VNbTa$_2$O$_{10}$ in #8; DFT-PBEsol; calculated smallest valence-to-conduction band gap at the same k-point: 1.208 eV
ordered Sr$_{0.5}$Ca$_{0.5}$O in #166, biaxially strained by -1% in the (0001) plane; hybrid DFT (HSE06); calculated smallest valence-to-conduction band gap at the same k-point: 5.194 eV; orientationally averaged effective hole mass (harmonic average): 0.838 mₑ; E$_{strain}$: 2.121 meV atom⁻¹; ⟨σ$_∥$⟩ (tension positive): -2.381 GPa
AgUSb$_2$ in #129; hybrid DFT (HSE06); net spin moment: 0.7 μB per atom
Ru3CoPtNi in P4mm; SevenNet-l3i5 (machine-learned potential); elastic stiffness coefficient c$_{44}$: 102.7 GPa; Poisson's ratio (Voigt–Reuss–Hill average): 0.359; isotropic aggregate V$_P$: 5.080 km/s; aggregate shear-wave velocity V$_S$: 2.381 km/s; θ$_D$ from elastic constants: 336.3 K
C$_3$H$_5$P$_3$O$_8$ in #36; r2SCAN+D3(BJ); V/N: 10 Å³/atom
HgPt$_4$Sc$_5$ in #123; DFT (LDA); density of electronic states g(E) within roughly 0.2 eV on either side of the Fermi level: 0.678 states/eV per atom
La2CF2 in R-3m; rev-vdW-DF2; heat of formation: -2.3 eV/atom
Ru$_2$As$_3$Bi in #6; RPA@r2SCAN; heat of formation: -0.3 eV/atom
In$_2$Ga$_6$N in #225; hybrid DFT (HSE06); calculated energy band gap: 0.0 eV
C$_8$H$_9$NOS in #2, P = 4.5 GPa; r2SCAN+rVV10 (remark: doubtful); electron band mass: 2.82 mₑ
PtRh$_2$Sc$_3$ in #123, biaxially strained by -3% in the (001) plane; LDA (VWN) (remark: doubtful: the k-mesh, or the interpolation on it, may be too coarse); density of electronic states g(E) within roughly 0.2 eV on either side of the Fermi level: 0.416 states/eV per atom
Pd$_3$Al in #221; LAK; density of electronic states g(E) within roughly 0.2 eV on either side of the Fermi level: 0.750 states/eV per atom; average v$_F$: 3.665 10⁵ m/s
zinc tungstate in #2; DFT-PBEsol (remark: doubtful: it relaxed to a cell whose proportions differ from the given one's by over 8%); V/N: 11 Å³/atom; vs measured: ZnWO4 (P2/c): volume 11.07 Å³/atom (293 K, diffraction)
ScCrMo4 in C2/m; DFT-PBEsol; density of electronic states g(E) within roughly 0.2 eV on either side of the Fermi level: 0.775 states/eV per atom
ReKF$_6$ in #166; DFT-PBEsol; spin polarization around the Fermi energy: 100 %; largest on-site spin moment: 1.528 μB
ordered PbS$_{0.25}$Te$_{0.75}$ in #123, uniaxial strain ε = -1% along [001]; hybrid DFT (HSE06); calculated smallest valence-to-conduction band gap at the same k-point: 0.589 eV; E$_{strain}$: 1.331 meV atom⁻¹; uniaxial tensile stress (negative in compression): -1.282 GPa
InTi$_4$As$_3$ in #194; MACE-MPA-0 (machine-learned potential); lowest optical phonon frequency at Γ (imaginary shown as negative): 44.53 cm^-1
Ga2TeSe in P63mc; r2SCAN+D3(BJ); V/N: 27 Å³/atom
TiCu2Al in P63/mmc, -1.5% biaxial strain in the (0001) plane; PET-OMat-S (machine-learned potential); E$_{strain}$: 5.910 meV atom⁻¹; ⟨σ$_∥$⟩ (tension positive): -4.559 GPa
SnHfSc in #129; PET-MAD-S 1.6 (machine-learned potential); heat of formation: -0.5 eV/atom
HfTi3N2 in P4mm; vdW-DF3-opt2; density of electronic states g(E) within roughly 0.2 eV on either side of the Fermi level: 0.526 states/eV per atom
Ga$_3$Rh$_2$Fe in #123; DFT-PBEsol; elastic stiffness coefficient c$_{33}$: 326.8 GPa; elastic stiffness coefficient c$_{44}$: 102.5 GPa; Poisson's ratio (Voigt–Reuss–Hill average): 0.303; isotropic aggregate V$_P$: 5.767 km/s; aggregate shear-wave velocity V$_S$: 3.068 km/s; θ$_D$ from elastic constants: 436.8 K
VZr$_2$HfN$_4$ in #5, magnetic ordering: ferromagnetic; hybrid DFT (HSE06); calculated energy band gap: 0.0 eV
SrTi2HfO6 in P4/mmm, at 6 GPa; MACE-MPA-0 (machine-learned potential); V/N: 11 Å³/atom
2H-tungsten telluride, P = 4 GPa; TM; electron band mass: 0.38 mₑ
ordered Mg$_{0.25}$Zn$_{0.75}$Se in #8; PET-OMat-S (machine-learned potential) (remark: without LO-TO splitting); maximum zone-center phonon frequency (no LO-TO splitting): 298 cm^-1
InNi$_4$U in #216; PBEsol+U; density of electronic states g(E) within roughly 0.2 eV on either side of the Fermi level: 1.516 states/eV per atom; spin polarization around the Fermi energy: 25.45 %; largest on-site spin moment: 0.248 μB
Bi6SeTe8 in P3m1; rev-vdW-DF2; calculated energy band gap: 0.3 eV
PtNiAl2 in Fm-3m; DFT (LDA); bulk modulus B$_0$: 207 GPa
V2GaC in P63/mmc, +0.5% uniaxial strain along [1-100]; hybrid DFT (HSE06); calculated energy band gap: 0.0 eV
In$_3$Ni$_2$Co$_2$Hf in #115; MACE-MPA-0 (machine-learned potential) (remark: without LO-TO splitting); maximum zone-center phonon frequency (no LO-TO splitting): 200 cm^-1
trigonal BaSi2 in P-3m1; r2SCAN+D3(BJ); density of electronic states g(E) within roughly 0.2 eV on either side of the Fermi level: 0.277 states/eV per atom; average v$_F$: 5.753 10⁵ m/s